{"formula": "BaHfTe3", "sg": "Pnma", "xc": "HSEsol", "mean atomic volume [A^3/atom]": 33}
{"formula": "RuFeSb", "sg": "#216", "xc": "r²SCAN", "ΔHf [eV/atom]": 0.0}
{"formula": "V5Sn3Sb", "sg": "P63/mcm", "xc": "GGA-PBEsol", "remark": "the magnetic order is undecided", "magnetization M [μB/atom]": 0.3}
{"formula": "LiLuTe2", "sg": "R-3m", "xc": "r2SCAN+rVV10", "mean atomic volume [A^3/atom]": 28}
{"formula": "BiAg3S3", "sg": "#2", "xc": "r2SCAN+rVV10", "ΔHf [eV/atom]": -0.2}
{"formula": "Cu3AsS3", "sg": "#161", "xc": "r²SCAN", "mean atomic volume [A^3/atom]": 18}
{"formula": "wurtzite ZnO", "sg": "#186", "xc": "HSE", "calculated lowest direct bandgap [eV]": 2.51, "density ρ [g/cc]": 5.66, "E_hull (compound itself excluded from the hull) [meV per atom]": -961, "expt.": "band gap 3.3 eV (hexagonal), density 5.68 g/cm³ (zincite, specific gravity)"}
{"formula": "Mn5LuSb6", "sg": "#148", "xc": "r²SCAN", "magnetization M [μB/atom]": 1.6}
{"formula": "YAu8", "sg": "P-31m", "xc": "r²SCAN", "bulk elastic modulus [GPa]": 131}
{"formula": "IrTeCl", "sg": "#62", "xc": "r2SCAN+D4", "density ρ [g/cc]": 8.55}
{"formula": "YIn3Cl6", "sg": "P21/c", "xc": "DD-r2SCANH with spin-orbit coupling", "calculated energy gap [eV]": 4.2}
{"formula": "Fe2Sr7O10", "sg": "#166", "xc": "r2SCAN+U", "largest site-resolved magnetic moment [Bohr magnetons]": 3.69, "μ_0M_s [T]": 0.00}
{"formula": "LuRbO2", "sg": "#166", "xc": "r2SCANh", "magnetization M [μB/atom]": 0.0}
{"formula": "KSbS2", "sg": "#9", "xc": "r2SCAN+rVV10", "magnetization M [μB/atom]": 0.0}
{"formula": "Mo2N", "sg": "#162", "xc": "r²SCAN", "magnetization M [μB/atom]": 0.0}
{"formula": "CoYC", "sg": "#131", "xc": "GGA-PBEsol", "mean atomic volume [A^3/atom]": 15}
{"formula": "Pt5SrSi3", "sg": "#63", "xc": "r²SCAN", "density ρ [g/cc]": 12.15, "E_hull (compound itself excluded from the hull) [meV per atom]": -8, "crystal binding energy relative to isolated atoms [eV/atom]": 5.80, "DOS at the Fermi level [per eV per atom]": 0.33}
{"formula": "LiNbO3-type ScFeO3", "xc": "r2SCAN linear response, mean field", "molecular-field Néel point from a linear-response calculation [K]": 857}
{"formula": "BC4N", "sg": "#156", "xc": "r2SCANh", "ΔHf [eV/atom]": -0.3}
{"formula": "As2S3", "sg": "#5", "xc": "r2SCAN+D4", "mean atomic volume [A^3/atom]": 24, "expt.": "As2S3 (P21/c): volume 23.38 Å³/atom (diffraction)"}
{"formula": "B3SeS4", "sg": "#11", "xc": "r²SCAN", "electronic part of the relative permittivity at the r²SCAN level": 4.61}
{"formula": "AlPd3Ti3Si2", "sg": "#189", "xc": "r²SCAN", "ΔHf [eV/atom]": -0.8}
{"formula": "CoCrO5As", "sg": "#15", "xc": "PBE+U", "mean atomic volume [A^3/atom]": 12}
{"formula": "Ge2HS4Cl", "sg": "#1", "xc": "r2SCAN+D4", "mean atomic volume [A^3/atom]": 23}
{"formula": "Ag2K2GeSe4", "sg": "#15", "xc": "r²SCAN", "mean atomic volume [A^3/atom]": 28}
{"formula": "BaSrTi2O6", "sg": "R3m", "xc": "r²SCAN", "mean atomic volume [A^3/atom]": 12}
{"formula": "Cu4CaSrS4", "sg": "#10", "xc": "r2SCAN+rVV10", "ΔHf [eV/atom]": -1.1}
{"formula": "RbSb2O3Br", "sg": "#42", "xc": "r²SCAN", "magnetization M [μB/atom]": 0.0}
{"formula": "CdCs2I4", "sg": "#227", "xc": "r2SCAN+rVV10", "magnetization M [μB/atom]": 0.0}
{"formula": "AlFe2Sc4Si3", "sg": "#2", "xc": "r²SCAN", "density ρ [g/cc]": 3.93, "E_hull (compound itself excluded from the hull) [meV per atom]": 50, "crystal binding energy relative to isolated atoms [eV/atom]": 4.91, "DOS at the Fermi level [per eV per atom]": 0.57}
{"formula": "CsMgAuS2", "sg": "Cmme", "xc": "HSE", "calculated lowest direct bandgap [eV]": 3.04}
{"formula": "Tl2Cd3PoTe3", "sg": "P21/m", "xc": "HSE", "calculated energy gap [eV]": 0.9}